Simulation summary

When orthorhombic BaSrCa2O4 (space group No. 65) is calculated with MACE-MPA-0 (machine-learned potential), the bulk modulus B0 is 86 GPa.
We ran hybrid DFT (HSE06) on PtPd3 (space group Pmm2) (remark: doubtful) and found that its mean density of states in a window of roughly ±0.2 eV centred on EF is 0.921 states/eV per atom and its Fermi velocity averaged over the Fermi surface is 4.763 10⁵ m/s.
We ran SCAN on B2 RhAl (space group Pm-3m) (+2% biaxial strain in the (111) plane) and found that its average volume per atom is 13.3 Å³ per atom.
We ran SCAN+rVV10 on tetragonal Rb2BeO2 (space group No. 139) and found that its effective mass of electrons is 0.44 mₑ.
When hexagonal Zr2AgAuZn2 (space group No. 187) (at p = 7.5 GPa) is calculated with hybrid DFT (HSE06), the calculated energy gap is 0.00 eV.
When monoclinic BaSr2Pb3S6 (space group No. 12) is calculated with MACE-MPA-0+D3(BJ) (machine-learned potential), the G_Hill is 28.06 GPa, the polycrystalline Young's modulus (Hill) is 70.83 GPa, the ν (Hill average) is 0.262, the polycrystalline P-wave velocity is 3.917 km/s, the polycrystalline transverse sound velocity is 2.223 km/s and the elastic Debye temperature θD is 243.9 K.
When trigonal AlBPSb (space group No. 156) (biaxial ε∥ = +2%, (0001) plane) is calculated with DFT (r2SCAN), the average volume per atom is 20.2 Å³ per atom.
We ran DFT (r2SCAN) on FePt2Ni (space group P4/mmm) (-1.5% uniaxial strain along [001]) and found that its frequency of the lowest Γ-point optical mode (negative values denote imaginary frequencies) is 105.5 1/cm.
We ran r2SCAN+rVV10 on Ni4PdPt3 (space group I4/mmm) and found that its average volume per atom is 12.9 Å³ per atom.
When monoclinic Li2YScSeS3 (space group No. 6) is calculated with M06-HF, the calculated Eg (direct) is 7.335 eV.
When TaV2Ir3Rh3Zn3 (space group Imm2) is calculated with MACE-MPA-0 (machine-learned potential), the bulk modulus B0 is 233 GPa.
When Pd5Ge2Si3 (space group P4/mmm) is calculated with HSE12s, the calculated energy gap is 0.00 eV.
When orthorhombic Ag3Si (space group No. 25) is calculated with PET-MAD-S 1.6 (machine-learned potential), the formation enthalpy is 0.21 eV atom⁻¹.
When tetragonal Al4PAs2Sb (space group No. 82) is calculated with DFT-PBEsol, the stiffness matrix element C13 is 52.91 GPa, the stiffness matrix element C33 is 103.1 GPa, the stiffness matrix element C44 is 48.40 GPa, the ν (Hill average) is 0.273, the empirical-model Hv is 5.658 GPa and the polycrystalline P-wave velocity is 5.775 km/s.
We ran DFT (LDA) on triclinic HfZr2Se3S3 (space group No. 1) (remark: doubtful: it includes the strain energy of another functional's geometry) and found that its formation enthalpy is -1.51 eV atom⁻¹.
We ran MACE-MPA-0 (machine-learned potential) on tetragonal MgLaSn2 (space group No. 123) and found that its stiffness matrix element C44 is 28.37 GPa, its ν (Hill average) is 0.266, its polycrystalline P-wave velocity is 3.638 km/s, its polycrystalline transverse sound velocity is 2.055 km/s and its elastic Debye temperature θD is 227.3 K.
When tetragonal YRuZn2 (space group No. 139) is calculated with PBEsol+DMFT, the largest persistent d-electron local moment in the paramagnet is 0.095 μ_B, the largest instantaneous d-shell moment m_inst is 1.417 μ_B and the quasiparticle mass enhancement is 1.111.
We ran DFT-PBEsol on tetragonal silver indium telluride (space group No. 115) and found that its calculated energy gap is 0.00 eV. In the lab, AgInTe2 (chalcopyrite, I-42d) shows a band gap of 0.96 eV.
We ran DFT (r2SCAN) on monoclinic Ca2IrPtZn (space group No. 8) and found that its average volume per atom is 20.5 Å³ per atom.
When hexagonal molybdenum phosphide (space group No. 187) (+0.8% axial strain in the [1-100] direction) is calculated with rVV10 (remark: without LO-TO splitting), the highest optical phonon frequency at Γ is 387 1/cm. Measurements on unstrained MoP (P-6m2) find a highest zone-centre phonon of 409 cm⁻¹ (single crystal, Raman at room temperature).
When rhombohedral Zr2InC (space group No. 166) is calculated with DFT (LDA), the average volume per atom is 17.5 Å³ per atom.
When AgAlS2 (space group P-4m2) is calculated with DFT-PBEsol, the formation enthalpy is -0.73 eV atom⁻¹.
We ran DFT-PBEsol on monoclinic MgSbSe2Br (space group No. 12) and found that its formation enthalpy is -0.87 eV atom⁻¹.
We ran hybrid DFT (HSE06) on trigonal Ga3Al2BAs6 (space group No. 156) (biaxial ε∥ = -0.8%, (0001) plane) and found that its lattice parameter a is 3.889 Å, its unit-cell parameter c is 19.35 Å, its ρ is 4.738 g/cm^3, its mean nearest-neighbour (NN) spacing is 2.347 Å, its minimum distance from As to its nearest neighbors is 2.063 Å and its maximum first-shell bond length around arsenic is 2.468 Å.